Calculated properties

* rhombohedral LuTlS₂ (space group No. 166), +1% axial strain in the [0001] direction: MACE-MPA-0 (machine-learned potential) strain energy per atom 0.554 meV/atom, uniaxial normal stress (compression negative) 0.694 GPa
* L10 FeNi (space group No. 123), (001) plane strained biaxially by -0.5%: r²SCAN V/N 11 Å^3/atom; vs expt.: unstrained FeNi (P4/mmm): volume 11.49 Å³/atom (diffraction)
* monoclinic AlNb₂N₃ (space group No. 12): PBEsol mean density of states in a window of roughly ±0.4 eV centred on EF 0.326 states/eV per atom
* cubic PtHfSi (space group No. 216): PET-OMat-S (machine-learned potential) polycrystalline longitudinal elastic wave velocity vl 4.847 km/s, shear sound speed (polycrystalline) 2.510 km/s, Debye temperature (elastic) 314.4 K